MnC2N2SeS (space group Cm) by rVV10 (remark: not the ground state; doubtful) => electron effective mass 1.43 m_0
trigonal Cd2HgZn3Se6 (space group P3m1) by r2SCAN+SOC => electron effective mass 0.08 m_0
orthorhombic Mg3TaN3 (space group Cmcm), under biaxial strain of -2% in the (100) plane by MACE-MPA-0 (machine-learned potential) (remark: without LO-TO splitting) => highest optical phonon frequency at Γ 789 1/cm
trigonal B4P2AsSb (space group P3m1) by DFT-PBEsol => elastic-constant Debye temperature TD 716.3 K
BaAl2Ge2O8 (space group P-3) by mTASK (remark: doubtful) => harmonic mean of the directional hole effective masses 7.709 m_0
monoclinic SO2 (space group C2/c) by optPBE-vdW => volume 14.2 Å3/atom; vs experimental value: SO2 (Aea2): volume = 18.45 Å³/atom (143 K, diffraction)
trigonal Si3C (space group P-3m1), uniaxially strained by +1% along [11-20] by DFT-PBEsol => volume 14.6 Å3/atom
KTaAs2 (space group I-42d) by optB88-vdW => theoretical bandgap 0.60 eV
trigonal YHfSbO6 (space group P312) by DFT-PBEsol => bulk modulus 151 GPa
trigonal CaScNi2As2 (space group P-3m1), in the unit cell of CaYNi2As2 by DFT-PBEsol (remark: doubtful) => phonon-limited resistivity along the c axis at room temperature 438.7 micro-ohm cm
orthorhombic Sn3SiCGe3 (space group Amm2) by DFT-HSE06 => theoretical bandgap 0.00 eV
HfRuTe (space group F-43m) by DFT (LDA) => volume 19.6 Å3/atom
monoclinic AgAu2TeSe3Cl (space group Cm) by AK13 (remark: doubtful) => average high-frequency dielectric constant 8.230, n∞ (orientational average) 2.869
orthorhombic Mg2NbO3 (space group Immm), in the unit cell of Mg2VO3 by PET-OMat-S (machine-learned potential) => highest zone-center phonon frequency of the computed cell 568.2 1/cm
orthorhombic PdNi2AgSn2 (space group Cmmm), under biaxial strain of +0.8% in the (100) plane by HSE12s => volume 17.9 Å3/atom
orthorhombic MgCdSSe (space group Pmm2), under biaxial strain of -0.8% in the (010) plane by DFT-HSE06 => theoretical bandgap 2.61 eV
hexagonal Ti3Mo3Ge2Si (space group P-62m), uniaxially strained by +1% along [0001] by DFT-HSE06 => volume 15.3 Å3/atom
thortveitite-type Sc2Ge2O7 (space group C2/m) by r2SCAN+D3(BJ)-ATM => average high-frequency dielectric constant 3.577, n∞ (orientational average) 1.891; vs experimental value: refractive index = 1.847
triclinic CsSnTe2S (space group P1) by DFT (LDA) => volume 35.4 Å3/atom
orthorhombic CdZrZnSn (space group Pmmm) by PET-MAD-S 1.6 (machine-learned potential) => volume 19.9 Å3/atom
L10 NiFe, under biaxial strain of +0.5% in the (110) plane by LAK => density of states N(E) averaged over approximately EF ± 0.2 eV 0.677 states/eV per atom, spin polarisation near the Fermi level -64.92 %, maximum spin magnetic moment on a single atom 3.083 μ_B, strain energy 0.309 meV/atom, mean biaxial stress (tension positive) 0.757 GPa; vs experimental value: unstrained Fe0.5Ni0.5 (alloy, Fm-3m): ordered moment = 2.54 μB (single crystal, for Fe, 300 K, disordered, neutron scattering)
SrB2PtO6 (space group R-3), at 6 GPa by DFT-PBEsol => wavenumber of the lowest-lying optical phonon at the Brillouin zone centre (negative if imaginary) 126.2 1/cm, average high-frequency dielectric constant 4.466, n∞ (orientational average) 2.113, birefringence (ne − no) -0.395
YSeI (space group Pmmn), -3% biaxial strain in the (001) plane by MACE-MPA-0+D3(BJ) (machine-learned potential) => strain energy 14.41 meV/atom, mean biaxial stress (tension positive) -2.261 GPa
tetragonal BeScAlSe4 (space group I-4) by DD-r2SCANH => theoretical smallest valence-to-conduction band gap at the same k-point 3.749 eV